Computed values

TASK run on trigonal PdSeS in P3m1 finished: electronic density of states near the Fermi level (within about 0.4 eV) = 0.303 states/eV per atom
HISS run on orthorhombic PrPdGa in Pnma finished: electronic density of states near the Fermi level (within about 0.4 eV) = 0.405 states/eV per atom, spin polarisation near the Fermi level = 12.32 %, maximum local spin moment = 2.005 Bohr magnetons
PBEsol run on VMo2NbS8 in Cm, neutral V-on-Mo antisite (site 1 of 2), 24-atom cell finished: electronic density of states near the Fermi level (within about 0.4 eV) = 0.610 states/eV per atom, spin polarisation near the Fermi level = -3.23 %, cell spin magnetic moment = 1.236 Bohr magnetons, maximum local spin moment = 0.475 Bohr magnetons
WC run on CsCl-type iron monoaluminide finished: electronic density of states near the Fermi level (within about 0.4 eV) = 1.162 states/eV per atom, spin polarisation near the Fermi level = -57.88 %, maximum local spin moment = 0.682 Bohr magnetons; vs measured: ordered moment = 0 μB (for Fe)
r2SCAN+SOC run on tetragonal WPt₆Zn in P4/mmm, neutral antisite Pt on the Zn sublattice, 32-atom supercell finished: electronic density of states near the Fermi level (within about 0.4 eV) = 0.643 states/eV per atom
r2SCAN+D3(BJ) run on monoclinic ordered PtS₀.₂₅Se₁.₂₅Te₀.₅ in Pm, neutral antisite S on the Pt sublattice (next to 4 Se and 2 Te), 24-atom supercell finished: electronic density of states near the Fermi level (within about 0.4 eV) = 0.231 states/eV per atom
HSE06 run on trigonal Ta₃Cr₈Ga in P3m1, neutral Cr vacancy (site 2 of 4), 36-atom supercell finished: electronic density of states near the Fermi level (within about 0.4 eV) = 0.520 states/eV per atom
r2SCAN run on tetragonal Mg₇CuO₈ in P4/mmm, neutral O vacancy (site 1 of 4), 64-atom supercell finished: electronic density of states near the Fermi level (within about 0.4 eV) = 0.108 states/eV per atom
PBEsol run on trigonal CoAl (cobalt aluminide) in P3m1 finished: electronic density of states near the Fermi level (within about 0.4 eV) = 0.820 states/eV per atom, spin polarisation near the Fermi level = -39.29 %, maximum local spin moment = 1.842 Bohr magnetons
OFR2 run on orthorhombic Nb₄Mo₃Rh in Pmmm, W atom occupying a Mo lattice site (14-fold site), 1 of 12 replaced finished: electronic density of states near the Fermi level (within about 0.4 eV) = 0.680 states/eV per atom
HSE03 run on tetragonal Ca₂PdIn₈ in P4/mmm finished: electronic density of states near the Fermi level (within about 0.4 eV) = 0.407 states/eV per atom, Hill-averaged shear modulus G_H = 22.41 GPa, Hill-averaged Young's modulus = 57.94 GPa, elastic stiffness constant C11 = 72.35 GPa, elastic stiffness constant C12 = 31.14 GPa, elastic stiffness constant C13 = 35.14 GPa
WC run on ZrNiBi in F-43m finished: electronic density of states near the Fermi level (within about 0.4 eV) = 0.682 states/eV per atom
LDA run on YCoRuGe2 in I-4m2 finished: electronic density of states near the Fermi level (within about 0.4 eV) = 0.490 states/eV per atom
HSE06 run on monoclinic Hf₈C₄N₃ in C2/m, neutral Hf vacancy (next to 2 C and 3 N), 30-atom supercell finished: electronic density of states near the Fermi level (within about 0.4 eV) = 0.178 states/eV per atom
PBEsol run on TaWMo3N5 in P3m1, neutral Ta-on-W antisite, 40-atom cell (remark: doubtful: the cell may not be fully relaxed) finished: electronic density of states near the Fermi level (within about 0.4 eV) = 0.467 states/eV per atom
PBEsol run on cubic titanium carbide, Ce atom occupying a Ti lattice site, 1 of 16 replaced finished: electronic density of states near the Fermi level (within about 0.4 eV) = 0.203 states/eV per atom
HSEsol run on monoclinic CoCu₂Al₈ in C2/m finished: electronic density of states near the Fermi level (within about 0.4 eV) = 0.244 states/eV per atom
r2SCAN+SOC run on hexagonal PdAuAg₆ in P6̄m2 finished: electronic density of states near the Fermi level (within about 0.4 eV) = 0.273 states/eV per atom
BEEF-vdW run on rhombohedral Pt₅Cu₃ in R3̄m finished: electronic density of states near the Fermi level (within about 0.4 eV) = 0.784 states/eV per atom
r2SCAN run on tetragonal Zr₅Te₄ in I4/m, vanadium atom occupying a Zr lattice site (12-fold site), 1 of 15 replaced finished: electronic density of states near the Fermi level (within about 0.4 eV) = 0.588 states/eV per atom
PBEsol run on BaMgAu in P-6m2, neutral Au-on-Mg antisite, 24-atom cell finished: electronic density of states near the Fermi level (within about 0.4 eV) = 0.684 states/eV per atom
WC run on tetragonal RuPt₂NiAl₄ in I4/mmm finished: electronic density of states near the Fermi level (within about 0.4 eV) = 0.347 states/eV per atom
r2SCAN run on Rh2CuSi in P4/mmm, Ga substituting for Si, 1 in 8 finished: electronic density of states near the Fermi level (within about 0.4 eV) = 0.493 states/eV per atom
r2SCAN run on hexagonal Ti₆GaSi in P6̄m2, neutral Ti vacancy (site 1 of 2), 24-atom supercell finished: electronic density of states near the Fermi level (within about 0.4 eV) = 0.983 states/eV per atom